| formula | space group | case | observed | functional | remark | result |
|---|---|---|---|---|---|---|
| stishovite (SiO2) | P42/mnm | -2% uniaxial strain along [110] | - | non-SCC DFTB (tight binding) | - | elastic strain energy 6.336 meV atom⁻¹; σ_uniaxial (tensile > 0) -13.92 GPa |
| B2 MgY | Pm-3m, no. 221 | - | - | DFT-PBE | - | average DOS within approximately ±0.2 eV of the Fermi level 1.258 states/eV per atom; average band velocity magnitude at E_F 3.050 10⁵ m/s; Drude plasma energy ħω_p averaged over directions 3.828 eV; direction-averaged ρλ 11.08 10⁻¹⁶ Ω m² |
| CaC2-I | I4/mmm | -1.5% uniaxial strain along [110] | unstrained CaC2 (P-1): volume 16.32 Å³/atom (diffraction) | DFT-PBEsol | - | volume 15 Å^3/atom |
| wurtzite BP | - | - | BP (zinc blende, F-43m): highest zone-centre phonon 794 cm⁻¹ (300 K, Raman scattering) | r2SCAN+D3(BJ) | without LO-TO splitting | highest-frequency Γ mode without LO–TO splitting 827 cm⁻¹ |
| L12 NbZn3 | - | - | volume 15.22 Å³/atom (diffraction) | DFT-PBEsol | - | volume 15 Å^3/atom |
| tetragonal Cu2Ge | P4/nmm, no. 129 | - | - | DFT-PBEsol | - | volume 13 Å^3/atom |
| rock-salt HfN | Fm-3m | at 3 GPa | - | DFT-r2SCAN | - | electron-phonon interaction constant lambda 0.938; conduction-electron mean free path at 300 K 4.545 nm |
| zinc-blende GaP | F-43m | -1.6% biaxial strain in the (001) plane | unstrained GaP (F-43m): hole mobility 135 cm²/(V s) (295 K, Hall mobility); unstrained GaP (zincblende, F-43m): electron mobility 150 cm²/(V s) (300 K) | PBEsol on HSE06 bands + SOC | - | direction-averaged μ_e at 300 K 367.7 cm²/Vs; electron mobility (strain-plane average, 300 K) 299.5 cm²/Vs; 300 K electron mobility, perpendicular to the plane of strain 504.0 cm²/Vs; directionally averaged hole mobility at 300 K 400.4 cm²/Vs; mean μ_p within the strained plane at T = 300 K 413.6 cm²/Vs; μ_h (300 K, perpendicular to the strained plane) 374.0 cm²/Vs |
| rhombohedral ZnSiN2 | R3m, no. 160 | +4.5% biaxial strain in the (11-20) plane | - | DFT-PBE | - | elastic strain energy 42.23 meV atom⁻¹; average in-plane stress (σ_xx + σ_yy)/2 (tensile > 0) 12.31 GPa |
| tetragonal B2AsSb | P-4m2, no. 115 | +3% biaxial strain in the (100) plane | - | DFT-PBEsol | - | aggregate compressional wave velocity V_P 6.356 km/s; S-wave velocity of the polycrystalline material 4.154 km/s; Debye temperature derived from elastic moduli 532.3 K |
| infinite-layer CaCuO2 | - | at 20 GPa | - | DFT-PBEsol | - | basal-plane ρλ 11.14 10⁻¹⁶ Ω m²; product of resistivity and electron mean free path along the c direction 401.4 10⁻¹⁶ Ω m² |
| NaCl-type NaBr | - | - | bulk modulus 19.6 GPa (298 K, compressibility) | DFT (LDA) | - | K_0 27 GPa |
| trigonal TiTaC | P3m1, no. 156 | - | - | DFT-r2SCAN | - | average DOS within approximately ±0.2 eV of the Fermi level 0.894 states/eV per atom; average band velocity magnitude at E_F 2.875 10⁵ m/s; Drude plasma energy ħω_p averaged over directions 4.405 eV; intraband plasma frequency ω_p (E ∥ ab) 4.315 eV; bare c-axis plasma frequency ω_p,c 4.579 eV; direction-averaged ρλ 8.355 10⁻¹⁶ Ω m² |
| rock salt YAs | - | - | volume 24.21 Å³/atom (diffraction) | DFT-r2SCAN | - | volume 25 Å^3/atom |
| fluorite-type ScH2 | Fm-3m | - | - | DFT (LDA) | - | calculated electronic band gap 0.0 eV |
| orthorhombic TiSiO4 | Cmmm, no. 65 | - | - | SevenNet-l3i5 (machine-learned potential) | - | K_0 222 GPa |
| NaCl-type BaO | - | - | shear modulus 36 GPa (298 K), C11 121 GPa (rocksalt), C12 50 GPa, C44 35.5 GPa (single crystal, 293 K, ultrasonic), Poisson's ratio 0.297 (isotropic average of measured elastic constants) | PET-OMAD-S (machine-learned potential) | - | polycrystalline shear modulus in the Voigt-Reuss-Hill approximation 38.11 GPa; polycrystalline Young's modulus (Hill) 97.32 GPa; single-crystal elastic constant C11 132.6 GPa; single-crystal elastic constant C12 42.68 GPa; single-crystal elastic constant C44 34.13 GPa; Poisson's ratio from the Hill-averaged bulk and shear moduli 0.277 |
| hexagonal TaLuS2 | P-6m2, no. 187 | - | - | PET-OMat-S (machine-learned potential) | without LO-TO splitting | highest-frequency Γ mode without LO–TO splitting 371 cm⁻¹ |
| tetragonal InB2N2P | I-4m2, no. 119 | - | - | WC | - | calculated electronic band gap 0.0 eV |
| C54 TiSi2 | Fddd, no. 70 | at 6 GPa | - | DFT-PBEsol | - | electron-phonon interaction constant lambda 0.252; conduction-electron mean free path at 300 K 13.88 nm |
| trigonal Pd2In3 | P-3m1, no. 164 | - | - | DFT-PBEsol | - | electron-phonon resistivity at 300 K 9 uOhm cm |
| wurtzite AlP | - | - | AlP (F-43m): refractive index 3.027 (at 506 nm, at the band gap energy); AlP (sphalerite, F-43m): electronic permittivity 7.5 (derived from refractive index measurements) | DFT-PBEsol | - | softest optical mode frequency at q = 0 (negative if unstable) 99.07 cm⁻¹; average electronic part of the relative permittivity 8.386; directionally averaged long-wavelength refractive index 2.896; n_e − n_o 0.065 |
| rhombohedral InAlO3 | R3m, no. 160 | -2.4% biaxial strain in the (0001) plane | - | PW91 | - | volume 11 Å^3/atom |
| trigonal PdAuSnSb | P3m1, no. 156 | - | - | WC | - | average DOS within approximately ±0.2 eV of the Fermi level 0.403 states/eV per atom; average band velocity magnitude at E_F 8.737 10⁵ m/s |
| trigonal CaGaSiH | P3m1, no. 156 | - | - | DFT-PBE | - | formation energy from the elements -0.4 eV/atom |
| tetragonal AgAl | I41/amd, no. 141 | - | - | DFT-PBEsol | - | single-crystal elastic constant C13 75.92 GPa; single-crystal elastic constant C33 162.8 GPa; single-crystal elastic constant C44 8.14 GPa; Poisson's ratio from the Hill-averaged bulk and shear moduli 0.436; aggregate compressional wave velocity V_P 4.192 km/s; S-wave velocity of the polycrystalline material 1.414 km/s |
| zinc blende CdS | F-43m, no. 216 | at 4 GPa | CdS (P63mc) at ambient pressure: electron mass 0.21 m_e (average weighted mass) | DFT-PBEsol | - | m_e* 0.12 m_0 |
| B2 CaCd | - | - | - | AM05 | - | calculated electronic band gap 0.0 eV |
| half-Heusler LiAlGe | - | - | - | SCAN | - | calculated smallest valence-to-conduction band gap at the same k-point 1.756 eV |
| tetragonal Ru2Ti3 | I4/mmm, no. 139 | on the lattice of Ru2Al3 | - | DFT-r2SCAN | - | average DOS within approximately ±0.2 eV of the Fermi level 0.438 states/eV per atom |
| cubic Hf | Fm-3m, no. 225 | - | Hf (P63/mmc): Young's modulus 141 GPa (97.0 wt% Hf, 2.8 wt% Zr); Hf (hcp, P63/mmc): shear modulus 56 GPa, Poisson's ratio 0.26, longitudinal speed of sound 3671 m/s (293 K), transverse speed of sound 2000 m/s, or 2 km/s | PET-OMAD-S (machine-learned potential) | - | polycrystalline shear modulus in the Voigt-Reuss-Hill approximation 29.94 GPa; polycrystalline Young's modulus (Hill) 82.35 GPa; energy relative to hcp 61.66 meV atom⁻¹; Poisson's ratio from the Hill-averaged bulk and shear moduli 0.375; aggregate compressional wave velocity V_P 3.308 km/s; S-wave velocity of the polycrystalline material 1.478 km/s |
| cubic Hf2CuAl | Fm-3m, no. 225 | - | - | PET-MAD-S 1.6 (machine-learned potential) | - | softest optical mode frequency at q = 0 (negative if unstable) 98.15 cm⁻¹ |